Calculated properties

| formula | space group | case | measured | functional | remark | result |
|---|---|---|---|---|---|---|
| InScN2 | P3m1 | (0001) biaxial strain, ε = +1.5% | - | r2SCAN | - | average volume per atom 15 Å³/atom |
| SnZr4Hf3 | Pmm2 | - | - | PBE | - | unit-cell edge length a 3.230 Å; b-axis lattice constant 10.20 Å; cell parameter along the c axis 5.537 Å; calculated density 9.273 g/cm³; ⟨d_NN⟩ 3.133 Å; shortest Hf–neighbor distance in the first coordination shell 3.107 Å |
| ReThB4 | Cmmm | - | - | LDA | - | electronic density of states near the Fermi level (within about 0.4 eV) 0.277 states/eV per atom |
| orthorhombic LaScO3 | Pnma | - | volume 13.31 Å³/atom (diffraction) | LDA | - | average volume per atom 13 Å³/atom |
| 2H-WSSe | - | +2% equibiaxial strain in (0001), other strain components zero | WSSe (P3m1): optical gap 1.89 eV (film, 1 layer, 4 K, reflectance contrast and photoluminescence) | GW (G0W0@PBE) | - | computed band-gap energy 1.2 eV |
| GaIn2N3 | Pm | -2.4% [010] uniaxial strain | - | PBEsol | - | strain energy 4.726 meV per atom; uniaxial normal stress (compression negative) -4.457 GPa |
| Zr2FeRbO6 | Amm2 | - | - | PBE | not the ground state | net magnetic moment μ 0.5 μ_B/atom |
| ZnSiCl6 | P-3 | - | - | PBE | - | energy difference ΔE with respect to the R-3 ordered configuration -44.43 meV per atom |
| GaIn3O6 | R-3 | R-3 chemical order, 50% hetero-pairs | - | r²SCAN+D3(BJ)-ATM | - | average volume per atom 12 Å³/atom |
| Pb2HfRuO6 | C2/m | - | - | MACE-MPA-0 (machine-learned potential) | - | K_0 159 GPa |
| AlGaAs2 | P3m1 | - | - | HSE06 | - | computed direct band gap 1.419 eV |
| PtSi | Fm-3m | at a pressure of 12 GPa | - | LDA | - | electronic density of states near the Fermi level (within about 0.2 eV) 0.382 states/eV per atom; average Fermi velocity 10.10 10⁵ m/s; enthalpy with the Pnma phase taken as zero 411.4 meV per atom |
| B2 YAu | - | - | - | PET-OMat-S (machine-learned potential) | - | polycrystalline longitudinal sound velocity 3.394 km s⁻¹; transverse sound velocity v_t of the polycrystalline aggregate 1.614 km s⁻¹; Debye temperature (elastic) 189.0 K |
| GaIn3Se4 | I-42m | +1.5% [001] uniaxial strain | - | PW91 | doubtful: the gap is so narrow that the bands may be crossed or inverted | computed band-gap energy 0.0 eV |
| NiCoF2Cl2 | Cmmm | - | - | LDA | - | largest single-site spin moment (m_max) 2.222 μB |
| Na2LiAg2F5 | Imm2 | at 3 GPa | - | HSE06@PBE | - | computed direct band gap 3.289 eV |
| Sn2NTe | Pmm2 | - | - | SevenNet-l3i5 (machine-learned potential) | - | wavenumber of the lowest-lying optical phonon at the Brillouin zone centre (negative if imaginary) -32.69 cm-1 |
| B2 GaRu | - | - | volume 13.64 Å³/atom (diffraction) | LDA | - | average volume per atom 13 Å³/atom |
| NiPd | P-6m2 | (10-10) biaxial strain, ε = +2.25% | - | AM05 | - | average volume per atom 13 Å³/atom |
| PtIrGeSi | Pmn21 | - | - | MACE-MPA-0 (machine-learned potential) | - | G_Hill 73.03 GPa; Young's modulus (Voigt–Reuss–Hill average) 194.4 GPa |
| AlGa3O6 | R32 | R32 chemical order, 50% hetero-pairs | - | PBE | doubtful: it includes the strain energy of another functional's geometry | energy difference ΔE with respect to the R3 ordered configuration 6.519 meV per atom |
| Ni5Pd3Si8 | Pm | (010) biaxial strain, ε = -1.5% | - | PBE | - | unit-cell edge length a 7.795 Å; b-axis lattice constant 3.476 Å; cell parameter along the c axis 7.824 Å; calculated density 6.586 g/cm³; ⟨d_NN⟩ 2.323 Å; shortest Si–neighbor distance in the first coordination shell 2.265 Å |
| B2 CoTi | Pm-3m | - | - | LDA | doubtful | spin polarization ratio near the Fermi energy -0.97 % |
| Mg3BeS3Se | R3m | - | - | PET-OMAD-S (machine-learned potential) | without LO-TO splitting | highest-frequency Γ mode without LO–TO splitting 587 cm-1 |